First-principles data

Crystal, Space group, Theory, Remark, Highest optical phonon frequency at Γ [1/cm], expt.
CuZnO2, P3m1, GGA-PBEsol, without LO-TO splitting, 485, -
Sr2TiNbO6 (strontium titanium niobium oxide), "I4/m, #87", SevenNet-l3i5 (machine-learned potential), without LO-TO splitting, 708, -
InGaSb2, Cm, GGA-PBE, without LO-TO splitting, 133, -
Ta2CSe, Imm2, GGA-PBEsol, without LO-TO splitting, 539, -
ScNb2VB4 (scandium niobium vanadium boride), "Amm2, #38", GGA-PBE, without LO-TO splitting, 774, -
WMoN2 (tungsten molybdenum nitride), "P3m1, #156", DFT-LDA, without LO-TO splitting, 635, -
Mn-Fe-Co compound MnFe2Co, "P4mm, #99", GGA-PBE, without LO-TO splitting, 291, -
Sn2Si3C4Ge, "P3m1, #156", GGA-PBE, without LO-TO splitting, 784, -
CoAl2, I4/mmm, GGA-PBEsol, without LO-TO splitting, 466, -
In2Al3As5, R3m, GGA-PBEsol, without LO-TO splitting, 370, -
PtPdSi2 (platinum palladium silicide), "Pmn21, #31", PET-OMat-S (machine-learned potential), without LO-TO splitting, 395, -
HfPtS4, P2/m, PBE+D3(BJ), without LO-TO splitting, 347, -
K-Ca-Bi compound K5Ca2Bi3, "I4/mmm, #139", GGA-PBE, without LO-TO splitting, 161, -
InGaS2 (indium gallium sulfide), "R3m, #160", PBE+D3(BJ), without LO-TO splitting, 323, -
SnGe2STe2, "Cm, #8", PET-MAD-S 1.6 (machine-learned potential), without LO-TO splitting, 223, -
BiSbSTe2, "R3m, #160", PET-OMat-S+D3(BJ) (machine-learned potential), without LO-TO splitting, 196, -
ScInN2 (scandium indium nitride), "R-3m, #166", GGA-PBEsol, without LO-TO splitting, 585, -
Ge3SSeTe, "P3m1, #156", SevenNet-l3i5 (machine-learned potential), doubtful: it relaxed to a cell whose proportions differ from the given one's by over 8%; without LO-TO splitting, 249, -
TaVN2 (tantalum vanadium nitride), "P-6m2, #187", SevenNet-0 (machine-learned potential), without LO-TO splitting, 494, -
TiCu, P-6m2, GGA-PBE, without LO-TO splitting, 239, -
InGaSe2 (indium gallium selenide), "P-3m1, #164", PET-MAD-S 1.6+D3(BJ) (machine-learned potential), without LO-TO splitting, 269, -
MgTiO3 (magnesium titanium oxide), "C2/m, #12", GGA-PBEsol, without LO-TO splitting, 839, "MgTiO3 (R-3): highest zone-centre phonon 714 cm⁻¹ (powder, 293 K, Raman spectroscopy)"
Cd2Hg2ZnS5 (cadmium mercury zinc sulfide), "Imm2, #44", GGA-PBEsol, without LO-TO splitting, 292, -
CdHgZn3S5, R3m, GGA-PBEsol, without LO-TO splitting, 334, -
WMoTe4 (tungsten molybdenum telluride), "Cm, #8", MACE-MPA-0+D3(BJ) (machine-learned potential), without LO-TO splitting, 243, -
MnCoS2 (manganese cobalt sulfide), "P-3m1, #164", GGA-PBEsol, without LO-TO splitting, 324, -
SrCa3O4, C2/m, rigid-ion Morse (force field), without LO-TO splitting, 534, -
Co-Pt-Cu compound CoPtCu, "P3m1, #156", EAM (force field), without LO-TO splitting, 262, -
Fe-Co-Pd compound Fe2CoPd, "P4/mmm, #123", GGA-PBE, without LO-TO splitting, 249, -
Pd-Ni compound PdNi5, "C2/m, #12", MEAM (force field), without LO-TO splitting, 288, -
TaNbCN, P3m1, GGA-PBEsol, without LO-TO splitting, 737, -
CdSnMoO6 (cadmium tin molybdenum oxide), "P312, #149", PET-OMat-S (machine-learned potential), without LO-TO splitting, 692, -